Simulation summary

## SnPbSi$_{14}$ [No. 111]
PET-OMat-S (machine-learned potential) results
bulk elastic modulus: 76 GPa

## Ag2PbO2 [C2/c], -1.5% biaxial strain in the (001) plane
vdW-DF-cx results
remark: doubtful: it relaxed to a cell whose proportions differ from the given one's by over 8%
hole effective mass (harmonic mean over directions): 1.171 m0
E$_{strained}$ − E$_{unstrained}$: 1.032 meV atom⁻¹
average in-plane stress (tensile positive): -0.672 GPa

## SrCaO$_2$ [No. 166]
MACE-MPA-0 (machine-learned potential) results
bulk elastic modulus: 92 GPa

## monoclinic soda ash, -1.5% (001) biaxial strain
DFT-r2SCAN results
effective mass of electrons: 0.61 m0

## MgZn$_2$O$_3$ [No. 156], [1$\bar{1}$00] axis strained uniaxially by -1%
DFT-PBEsol results
avg. transverse strain ε$_T$: 0.364 %

## HfGe4SiN8 [C2/m], -2.25% uniaxial strain along [001]
PET-OMat-S (machine-learned potential) results
E$_{strained}$ − E$_{unstrained}$: 6.638 meV atom⁻¹
applied uniaxial stress (σ > 0 for tension): -9.219 GPa

## WNbCSi [R3m]
DFT-r2SCAN results
cell volume per atom: 13.6 Å³/atom

## ScPtSn$_2$ [No. 123]
DFT-PBEsol results
density of states within about 0.2 eV of the Fermi energy: 0.485 states/eV per atom

## WNbCuO6 [R3]
DFT-PBE results
remark: doubtful
hole effective mass (harmonic mean over directions): 3.983 m0

## silicon carbide [No. 166]
DFT-PBE results
C$_{33}$: 484.0 GPa
C$_{44}$: 118.7 GPa
Hill-averaged Poisson ratio: 0.174
v$_L$ (polycrystal): 11.64 km s⁻¹
transverse elastic wave velocity in the polycrystal: 7.313 km s⁻¹
θ$_D$ from the mean sound velocity: 1074 K
measured: SiC (3C, F-43m): Debye temperature 1200 K; SiC (P63mc): longitudinal speed of sound 12.13 km/s (ceramic, pressureless sintered Enhanced Hexoloy, residual porosity, density 3.156 g/cm3, ultrasonic); SiC (alpha, P63mc): Poisson's ratio 0.14 (ceramic, 298 K, hot-pressed); SiC (phase not stated): transverse speed of sound 7.2 km/s (ceramic, armour-grade tile, density 3.155 g/cm3, ultrasonic)

## Cs$_2$BiPO$_4$ [No. 5]
PET-OMat-S+D3(BJ) (machine-learned potential) results
cell volume per atom: 22.6 Å³/atom

## Ga6AlInP8 [Pm], +1.6% uniaxial strain along [010]
DFT-PBE results
cell volume per atom: 21.7 Å³/atom

## Hg$_2$SeTe [No. 160]
DFT-PBEsol results
a: 4.481 angstrom
c: 21.93 angstrom
mass per unit volume: 7.937 g/cm3
nearest-neighbor distance averaged over all atoms: 2.700 angstrom

## Sr$_2$HfTiO$_6$ [No. 123], [100] axis strained uniaxially by -1%
DFT-r2SCAN results
hole effective mass (harmonic mean over directions): 1.242 m0
E$_{strained}$ − E$_{unstrained}$: 1.200 meV atom⁻¹
applied uniaxial stress (σ > 0 for tension): -2.795 GPa

## Ge$_2$Si [No. 139]
rev-vdW-DF2 results
a: 3.257 angstrom
c: 10.54 angstrom
mass per unit volume: 5.151 g/cm3
nearest-neighbor distance averaged over all atoms: 2.724 angstrom

## rhombohedral antimony, +2% equibiaxial strain in (0001), other strain components zero
DFT-PBE results
remark: without LO-TO splitting
highest-frequency Γ mode without LO–TO splitting: 143 1/cm
measured: unstrained Sb (rhombohedral beta-antimony, R-3m): highest zone-centre phonon 150.1 cm⁻¹ (Raman microscopy)